DFT results

Q: What does PET-OMat-S (machine-learned potential) give for CdSn$_{3}$S$_{4}$ (P4/mmm, tetragonal)?
A: The heat of formation is -0.4 eV/atom.

Q: What does PBEsol give for MgZnSeTe (R3m, rhombohedral)?
A: The frequency of the lowest Γ-point optical mode (negative values denote imaginary frequencies) is 46.64 cm^-1, the average ε$_{∞}$ is 6.630 and the n$_{avg}$ (long-wavelength limit, mean over directions) is 2.575.

Q: What does r²SCAN give for Mg$_{4}$LaY (F$\bar{4}$3m, cubic) (-1.5% (110) biaxial strain)?
A: The average DOS within approximately ±0.2 eV of the Fermi level is 0.904 states/eV per atom, the E(ε) − E(0) is 3.152 meV/atom and the ⟨σ$_{∥}$⟩ (tension positive) is -1.282 GPa.

Q: What does r²SCAN give for K$_{2}$SnHfSe$_{4}$ (P2/m, monoclinic)?
A: The shortest Hf–neighbor distance in the first coordination shell is 2.667 Å and the largest Hf–ligand distance in the first coordination shell is 2.752 Å.

In experiments on SiC (4H polytype, P63mc), the band gap is 3.26 eV.
Task: estimate the r²SCAN result for SiC (Imm2).
Answer: theoretical bandgap 0.8 eV

Task: estimate the LDA result for HfV2S4Se2 (P-3m1) (remark: doubtful).
Answer: heat of formation -1.1 eV/atom

Task: estimate the HISS result for tetragonal zircon BiVO4 (I41/amd) (+0.75% biaxial strain in the (001) plane).
Answer: frequency of the lowest Γ-point optical mode (negative values denote imaginary frequencies) 17.44 cm^-1

Q: What does r²SCAN+D3(BJ)-ATM give for chalcopyrite CuGaSe$_{2}$ (under uniaxial strain of +1.6% in the [100] direction, other dimensions fixed)?
A: The E(ε) − E(0) is 1.680 meV/atom and the uniaxial stress σ (positive in tension) is 1.548 GPa.